Simulation summary

TiCr2NbO8 (Cmmm) by PET-OMat-S (machine-learned potential) → G_H 93.61 GPa, polycrystalline Young's modulus (Hill) 243.1 GPa, Hill-averaged Poisson ratio 0.298, polycrystalline P-wave velocity 8.303 km s⁻¹, transverse sound velocity v_t of the polycrystalline aggregate 4.451 km s⁻¹, θ_D from elastic constants 667.1 K
Ru2P3 (P63/mmc, no. 194) by MACE-MPA-0 (machine-learned potential) (remark: without LO-TO splitting) → highest Γ-point phonon frequency 267 1/cm
Rb2Pd3Se4 (Fddd, no. 70), -1.5% biaxial strain in the (001) plane by MACE-MPA-0+D3(BJ) (machine-learned potential) → strain-induced change in total energy 2.049 meV atom⁻¹, mean in-plane stress (negative in compression) -0.857 GPa
SnSb (P-6m2) by LDA → calculated bandgap energy 0.00 eV [experimental value: SnSb (alloy, R-3m): band gap = 0 eV (metallic, no gap)]